{"compound": "V4IrNi3", "space_group": "R-3m", "system": "at 4.5 GPa", "method": "DFT (PBEsol)", "magnetic moment per atom [Bohr magnetons per atom]": 0.13}
{"compound": "Ba2PdNiSb2", "space_group": "P-6m2", "method": "DFT (PBEsol)", "magnetic moment per atom [Bohr magnetons per atom]": 0.04}
{"compound": "triclinic C14H16Cu2N8S4", "space_group": "P-1, triclinic", "method": "r2SCAN+D3(BJ)", "magnetic moment per atom [Bohr magnetons per atom]": 0.05}
{"compound": "monoclinic Rh3Co4Ru", "space_group": "Cm, monoclinic", "method": "hybrid DFT (HSE06)", "magnetic moment per atom [Bohr magnetons per atom]": 1.56}
{"compound": "orthorhombic Co2Pd3Ni3", "space_group": "Pmmm, orthorhombic", "method": "HISS", "remark": "doubtful: the cell isn't fully relaxed", "magnetic moment per atom [Bohr magnetons per atom]": 1.05}
{"compound": "fct CoPt", "system": "(001) in-plane biaxial strain of +4.5%, no out-of-plane cell relaxation", "method": "OFR2", "magnetic moment per atom [Bohr magnetons per atom]": 1.20, "measured": "unstrained CoPt (P4/mmm): net moment = 1.2 μB/atom"}
{"compound": "rhombohedral manganese(III) sulfide", "space_group": "R-3c, rhombohedral", "system": "external pressure of 1.5 GPa", "method": "hybrid DFT (HSE06)", "magnetic moment per atom [Bohr magnetons per atom]": 0.00}
{"compound": "L10 CoNi", "space_group": "P4/mmm", "system": "started as Cmmm", "method": "LAK", "magnetic moment per atom [Bohr magnetons per atom]": 1.29, "measured": "CoNi (Fm-3m): saturation moment per atom = 1.2 μB (extrapolated to 0 K and infinite field, magnetic induction)"}
{"compound": "La5V2O12", "space_group": "C2/m", "system": "spins alternating (110) planes", "method": "DFT (PBEsol)", "magnetic moment per atom [Bohr magnetons per atom]": 0.05}
{"compound": "rhombohedral Co3Ni", "space_group": "R-3m, rhombohedral", "system": "-3% isotropic strain within the (0001) plane", "method": "LDA+SOC", "magnetic moment per atom [Bohr magnetons per atom]": 1.28}
{"compound": "tetragonal Co4PtPd2Ni3", "space_group": "P4mm, tetragonal", "method": "AM05", "magnetic moment per atom [Bohr magnetons per atom]": 0.99}
{"compound": "monoclinic SrNiPt3S5O3", "space_group": "Cm, monoclinic", "method": "r2SCAN+rVV10", "magnetic moment per atom [Bohr magnetons per atom]": 0.15}
{"compound": "hexagonal CoPd5", "space_group": "P-62m, hexagonal", "system": "spin-parallel state", "method": "DFT-LDA", "magnetic moment per atom [Bohr magnetons per atom]": 0.66}
{"compound": "tetragonal MnGaGe", "space_group": "P4/nmm, tetragonal", "system": "-2% isotropic strain within the (001) plane", "method": "DFT (PBEsol)", "magnetic moment per atom [Bohr magnetons per atom]": 0.57, "measured": "unstrained MnGaGe (P4/nmm): saturation moment per atom = 0.5533 μB (4.2 K, saturation magnetization)"}
{"compound": "hexagonal Y3MnAl3SiGe", "space_group": "P-6, hexagonal", "system": "ferromagnetic (10-10) sheets with alternating magnetization", "method": "DFT (r2SCAN)", "magnetic moment per atom [Bohr magnetons per atom]": 0.00}
{"compound": "tetragonal HfAuMn", "space_group": "I4mm, tetragonal", "system": "at the lattice parameters of HfPdMn", "method": "TM", "magnetic moment per atom [Bohr magnetons per atom]": 0.00}